Calculated properties

Ga2Al4PAs5 [Cm, no. 8] by PW91 → mean atomic volume 23.4 Å³ per atom
SnSi5C4Ge2 [P3m1, no. 156] by PET-OMat-S (machine-learned potential) → elastic constant C44 56.33 GPa
CuAlGeSe4 [I-4, no. 82], +2% biaxial strain in the (100) plane, other dimensions held by PET-MAD-S 1.6 (machine-learned potential) → strain energy Es 5.508 meV per atom, mean biaxial stress (tension positive) 1.806 GPa
HfWO5 [I4mm] by PET-OMat-S+D3(BJ) (machine-learned potential) → min. optical phonon freq. at Γ (imag. as negative) -176.4 1/cm
ZrTa2C3 [C2/c, no. 15] by PBE → density ρ 11.52 g cm⁻³, nearest-neighbor distance averaged over all atoms 2.249 angstrom, length of lattice vector a 5.573 angstrom, unit-cell parameter b 9.645 angstrom, c-axis length 5.565 angstrom, cell angle beta (conventional cell) 109.5 deg
trigonal BaSi2, at 4 GPa by r2SCAN → density of states within about 0.2 eV of the Fermi energy 0.357 states/eV per atom, Fermi-surface average of vF 6.152 10⁵ m/s
AgY2Zn8In [Pmmm] by PET-MAD-S 1.6 (machine-learned potential) → Hill-averaged shear modulus GH 41.27 GPa, Young's modulus (Voigt–Reuss–Hill average) 105.5 GPa, Voigt-Reuss-Hill Poisson ratio ν_VRH 0.278, polycrystalline longitudinal sound velocity 4.329 km s⁻¹, isotropic aggregate VS 2.401 km s⁻¹, Debye characteristic temperature from elastic data 304.6 K
CdCl2-type NiCl2, -4.5% biaxial strain in the (0001) plane, other dimensions held by B3LYP → calculated band-gap energy 3.61 eV; vs lab value: unstrained NiCl2 (R-3m): band gap 4.7 eV (single crystal, 100 K, photoconductivity)
Ti4AlN5 [R-3m, no. 166] by PBE → density ρ 5.096 g cm⁻³, nearest-neighbor distance averaged over all atoms 2.085 angstrom, length of lattice vector a 2.978 angstrom, c-axis length 36.73 angstrom, mean bond length between the Ti site and its 6 nearest neighbours 2.124 angstrom
NiSi [Pmmn, no. 59], +3.6% uniaxial strain along [010] by r²SCAN+rVV10 → density of states within about 0.2 eV of the Fermi energy 0.247 states/eV per atom, Fermi-surface average of vF 5.932 10⁵ m/s, strain energy Es 3.698 meV per atom, stress along the uniaxial loading direction (positive for tension) 2.998 GPa
defect chalcopyrite HgGa2S4, +0.5% biaxial strain in the (001) plane by PBEsol → mean atomic volume 22.3 Å³ per atom; vs lab value: unstrained HgGa2S4 (I-4): volume 22.21 Å³/atom (diffraction)
Al2CoCu [P4/mmm, no. 123] by PBEsol → magnetization M 0.08 μB per atom
LiPt2Sn [P6_3/mmc, no. 194], +1.5% biaxial strain in the (0001) plane by LDA (remark: doubtful) → density of states within about 0.2 eV of the Fermi energy 0.394 states/eV per atom
TaNbC [P2/m], +1% biaxial strain in the (001) plane by PET-OMat-S (machine-learned potential) → mean atomic volume 14.3 Å³ per atom
LaTi2BiO6 [R32, no. 155] by MACE-MPA-0 (machine-learned potential) → mean atomic volume 12.6 Å³ per atom
W4S3Se5 [Cm, no. 8], Cm order with 45% unlike pairs by PBE0@PBE → calculated Eg^dir 2.486 eV
C15 CaNi2 [Fd-3m, no. 227], -1.2% biaxial strain in the (001) plane by PBE → density ρ 5.670 g cm⁻³, nearest-neighbor distance averaged over all atoms 2.662 angstrom, shortest bond length from Ni to its first coordination sphere 2.515 angstrom, first-shell Ni bond distance (max.) 2.546 angstrom, εzz (z normal to the (001) plane) 1.198 %
Hf3GeO8 [P2/m, no. 10] by PBE → density ρ 8.426 g cm⁻³, nearest-neighbor distance averaged over all atoms 2.018 angstrom, length of lattice vector a 4.774 angstrom, unit-cell parameter b 3.177 angstrom, c-axis length 9.566 angstrom, cell angle beta (conventional cell) 90.91 deg
VO [I4/mmm], at 8 GPa by PBE → density of states within about 0.4 eV of the Fermi energy 0.568 states/eV per atom, maximum spin magnetic moment on a single atom 1.659 μB
In4AsSb3 [Amm2, no. 38] by HSE06 (remark: doubtful: the step to a band edge, which was taken from another method's bands, may not hold here) → calculated band-gap energy 0.00 eV
ZrTiO4 [I-4m2, no. 119] by rigid-ion Morse (force field) → bulk modulus B 194 GPa; vs lab value: ZrTiO4 (columbite-type (alpha-PbO2), disordered cations, Pbcn): bulk modulus 144 GPa (ceramic, 300 K, high-pressure x-ray diffraction)
Al2AsSb [P-4m2, no. 115] by PET-OMat-S (machine-learned potential) → min. optical phonon freq. at Γ (imag. as negative) 77.60 1/cm
K2Si4O9 [P-1, no. 2], -2.4% uniaxial strain along [100] by MACE-MPA-0 (machine-learned potential) → strain energy Es 1.764 meV per atom, stress along the uniaxial loading direction (positive for tension) -1.437 GPa
FeCoCu [P3m1, no. 156] by EAM (force field) (remark: without LO-TO splitting) → highest optical phonon frequency at Γ 262 1/cm